DFT results

crystal; space group; case; theory; remark; maximum zone-center phonon frequency (no LO-TO splitting) [cm-1]; expt.
tetragonal CHfNNb; I4₁md; -; PET-OMat-S (machine-learned potential); without LO-TO splitting; 609; -
rhombohedral AlBNSb; R3m; -; DFT-LDA; without LO-TO splitting; 837; -
hexagonal CRuZr₂; P6₃/mmc; -; r2SCAN meta-GGA; without LO-TO splitting; 511; -
trigonal AlRuTi₂; P3m1; -; DFT (PBEsol); without LO-TO splitting; 335; -
LiBeSb; P4/nmm; -; PET-OMat-S (machine-learned potential); without LO-TO splitting; 474; -
α-germanium(II) telluride; R3m; +1% equibiaxial strain in (11-20); CHGNet 0.3.0 (machine-learned potential); without LO-TO splitting; 56; unstrained GeTe (rhombohedral ferroelectric, R3m): highest zone-centre phonon = 127 cm⁻¹ (Raman scattering)
tetragonal AlAs₂Ga₂N; I-4m2; +1% equibiaxial strain in (001); DFT (PBEsol); without LO-TO splitting; 446; -
Cu3Au-type HfIr₃; -; +1.2% equibiaxial strain in (001); PET-OMAD-S (machine-learned potential); without LO-TO splitting; 172; -
B11 AgZr; P4/nmm; -; DFT (PBEsol); without LO-TO splitting; 213; -
rock salt sodium bromide; -; -; PET-OMAD-S (machine-learned potential); without LO-TO splitting; 135; NaBr (Fm-3m): highest zone-centre phonon = 135 cm⁻¹ (film, far-infrared transmission)
tetragonal AlGaP₂; P-4m2; -; DFT (PBEsol); without LO-TO splitting; 436; -
fluorite cadmium difluoride; Fm-3m; -1.6% equibiaxial strain in (001); DFT (PBEsol); without LO-TO splitting; 323; unstrained CdF2 (Fm-3m): highest zone-centre phonon = 315 cm⁻¹ (300 K, Raman scattering)
tetragonal CuIrPtRu; P4mm; -; PET-OMat-S (machine-learned potential); without LO-TO splitting; 233; -
defect chalcopyrite mercury gallium sulfide; I-4; -; PET-OMAD-S (machine-learned potential); without LO-TO splitting; 355; -
cubic Ag₂Na; Fd-3m; -; PET-OMAD-S (machine-learned potential); without LO-TO splitting; 218; -
AuCu3-type Ga₃Sc; -; -1.5% equibiaxial strain in (111); DFT (PBE); without LO-TO splitting; 251; -
rock salt muriate of potash; -; -; DFT (PBEsol); without LO-TO splitting; 139; highest zone-centre phonon = 145.4 cm⁻¹
cubic Na3SbSe4; I-43m; -; DFT (PBEsol); without LO-TO splitting; 248; -
trigonal AlBPSb; P3m1; -; PET-OMAD-S (machine-learned potential); without LO-TO splitting; 653; -
rhombohedral CNaOP; R3m; -; DFT (PBEsol); without LO-TO splitting; 1798; -
rhombohedral LiTe₂Y; R-3m; -; PET-OMAD-S (machine-learned potential); without LO-TO splitting; 228; -
D022 titanium trialuminide; -; P = 9 GPa; PET-OMat-S (machine-learned potential); without LO-TO splitting; 383; -
trigonal CNbV; P3m1; -; r2SCAN meta-GGA; without LO-TO splitting; 633; -
NiAs-type PtSn; P6₃/mmc; P = 6 GPa; PET-OMAD-S (machine-learned potential); without LO-TO splitting; 205; -
rock salt potassium bromide; Fm-3m; -; PET-OMAD-S (machine-learned potential); without LO-TO splitting; 109; KBr (Fm-3m): highest zone-centre phonon = 115 cm⁻¹ (film, far-infrared transmission)
hexagonal Lu (lutecium); P6₃/mmc; -1% axial strain in the [0001] direction; DFT (PBEsol); without LO-TO splitting; 132; -
marcasite-type iron diselenide; Pnnm; -; DFT (PBEsol); without LO-TO splitting; 327; -
cubic O₄SiSn₂; Fd-3m; -; PET-OMat-S (machine-learned potential); without LO-TO splitting; 764; -
hexagonal N₄VW₃; P-6m2; -; DFT (PBEsol); without LO-TO splitting; 590; -
perovskite-type YRh3B; Pm-3m; -; DFT (PBEsol); without LO-TO splitting; 548; -
galena (lead monosulfide); -; +1% equibiaxial strain in (001); DFT (PBEsol); without LO-TO splitting; 76; unstrained PbS (Fm-3m): highest zone-centre phonon = 65.04 cm⁻¹ (300 K, zone-centre TO phonon)
cubic zinc monoselenide; -; P = 3 GPa; DFT (PBEsol); without LO-TO splitting; 225; ZnSe (zinc blende, F-43m) at ambient pressure: highest zone-centre phonon = 205 cm⁻¹ (powder, 300 K, Raman scattering)